First-principles data

WYbO4 [Pbcn] / r²SCAN / magnetization M 0.00 μB per atom
Ca2MgCdAs2Te [R3m] / r²SCAN+rVV10 / formation energy per atom -1.22 eV atom⁻¹
W8VO25 [P2] / r²SCAN / formation energy per atom -2.33 eV atom⁻¹
Ga2Ni3Te2 [R-3m] / r²SCAN / shear modulus 21 GPa / E-modulus 54 GPa
Ga13Rb3As10 [Pm-3] / r²SCAN / magnetization M 0.00 μB per atom
ThSiO (0 2 1) surface [Cmcm] / RPBE / RPBE ΔE_ads(*N) -0.83 eV
Pt4CsSi4 (1 3 0) surface [I4/m] / r²SCAN / workfunction 3.50 eV
MgWRuOs [F-43m], (110) surface / r²SCAN / γ_surf 2.76 J/m²
Mg8Bi2Te5 [P3m1] / r²SCAN+rVV10 / average volume per atom 32.9 Å3/atom
Co2SiP [C2/m] / r²SCAN / magnetization M 0.00 μB per atom
PtNiCs4As4 [Amm2] / r²SCAN / theoretical density 5.39 g/cm³ / energy relative to the most stable decomposition products -2 meV/atom / atomization energy per atom 3.05 eV atom⁻¹
Al3Ca [P63/mmc] / r²SCAN / theoretical density 2.39 g/cm³ / atomization energy per atom 3.41 eV atom⁻¹ / Fermi-level density of states 0.496 per eV per atom
Cd20PdSe21 [C2/m] / HSE06 / formation energy per atom -0.58 eV atom⁻¹
Na2Er2Hg3 [I4/mmm] / r²SCAN+rVV10 / formation energy per atom -0.40 eV atom⁻¹
PdHgO2 [C2/m] / r²SCAN+rVV10 / magnetization M 0.00 μB per atom
W10FeAl [P3m1] / r²SCAN / shear modulus 124 GPa / E-modulus 323 GPa
marcasite NaO2 (0 0 1) surface / r²SCAN / γ_surf 0.32 J/m²
Sc3KO5 [P21/m] / r²SCAN+rVV10 / average volume per atom 13.6 Å3/atom
Co4FeMn3 [R-3m] / r²SCAN / rms electron velocity at the Fermi level 2.58 10⁵ m/s / plasma frequency for light polarized along a 3.14 eV / ωp,b 3.14 eV / plasma energy along the c direction 3.10 eV
La3AsTe3 [Pnma] / r²SCAN+rVV10 / magnetization M 0.00 μB per atom
Ti2Au3LiO6 [C2/m] / r²SCAN / formation energy per atom -1.98 eV atom⁻¹
Sn6As4OS [Cm], (001) surface / r²SCAN (remark: on the As side of (001), with the saddle 0.10 eV below the gas) / dissociative adsorption barrier of gas-phase H2O (r2SCAN) 0.00 eV
CuCsSiS3 [C2/m] / PBEsol / shear modulus 4 GPa / E-modulus 11 GPa
Sn3Se [Pmm2] / r²SCAN+rVV10 / theoretical density 6.61 g/cm³ / energy relative to the most stable decomposition products 75 meV/atom / atomization energy per atom 3.44 eV atom⁻¹ / Fermi-level density of states 0.35 per eV per atom
PdLi2GeO4 [Pnnm] / r²SCAN / theoretical density 5.59 g/cm³ / energy relative to the most stable decomposition products 217 meV/atom / atomization energy per atom 4.32 eV atom⁻¹
Ti2BiN [Pmmn] / r²SCAN / compression modulus 60 GPa
wurtzite BeO [P63mc] / r²SCAN+rVV10 / average volume per atom 6.8 Å3/atom; vs experimental value: volume = 6.90 Å³/atom (diffraction)
Th2O3Te [P4/nmm] / r²SCAN+rVV10 / average volume per atom 18.9 Å3/atom
Mg7TeI12 [R-3], (11-20) surface / r²SCAN+rVV10 / valence band maximum below the vacuum level 6.44 eV
BP [R3m], hydrogen at an interstitial site (H(i)) / the study of a defect (r²SCAN, against HSE06's band edges) / defect formation energy for a midgap Fermi level, minimized over the allowed atomic chemical potentials 3.40 eV
hollandite-type MnO2 / r²SCAN+U / compression modulus 139 GPa; vs experimental value: MnO2 (pyrolusite, P42/mnm): bulk modulus = 260 GPa (isothermal)
Pt2Sc4Th2SrBaGe2N2 [P4/nmm] / r²SCAN / theoretical density 7.68 g/cm³ / energy relative to the most stable decomposition products 30 meV/atom / atomization energy per atom 5.61 eV atom⁻¹ / Fermi-level density of states 0.38 per eV per atom